Computed values

Formula; Symmetry; Case; Method; Remark; Result; experimental value
Mo2 S8 Ta1 W1; Cm; 2D sheet, 2 layers; r2SCAN+D3(BJ); -; density of states within about 0.2 eV of the Fermi level 0.257 states/eV per atom; -
Ge4 La1 Sr1(11-20) surface; P6/mmm; 4.4 Å film; revPBE; -; work function 3.39 eV; -
Al2 As2 Ga3 In1 Sb4; C2; -; r²SCAN; -; computed band gap 0.00 eV; -
As2 S3; C2/m; -; HSE06@PBE; -; "computed widest gap near the Fermi level 1.438 eV; computed gap between filled and empty levels 1.438 eV"; As2 S3 (amorphous, glass): band gap = 2.4 eV (approximate value)
ordered Cd0.5Zn0.5Se; P3m1; -; r²SCAN; -; "computed widest gap near the Fermi level 1.221 eV; computed gap between filled and empty levels 1.221 eV"; Cd0.5Zn0.5Se (alloy, F-43m): band gap = 2.1 eV (experimental value quoted from Adachi's 2009 compilation)
VTaC2; P4/mmm; (110) surface, 4.3 Å film; PBEsol; -; work function 3.67 eV; -
Mn1 S2 Zn1; -; slab model of the (110) surface, about 7 Å thick ({100} on the underlying cubic axes); r²SCAN; -; magnetic moment 1.23 μB per atom; -
shandite Ni3Pb2S2; -; As substituting for Pb (AsPb) (8-fold site), 1 in 8; PET-MAD-S 1.6 (machine-learned potential); -; substitution energy 0.67 eV; -
B1 LiCl(0 0 1) surface; -; 10.2 Å film; LAK; -; ionization energy 7.55 eV; -
ordered BiSbSe1.5Te1.5; Pm; -; PBEsol+D3(BJ); doubtful: the gap is so narrow that the bands may be inverted; electron effective mass 0.19 electron masses; -
As1 Ga2 In1 P2; Imm2; -; HSE06@PBE; -; computed smallest direct gap 1.186 eV; -
ScInN2; C2/m; -; PBEsol; -; mean distance from In to its 6 nearest neighbours 2.306 Å; -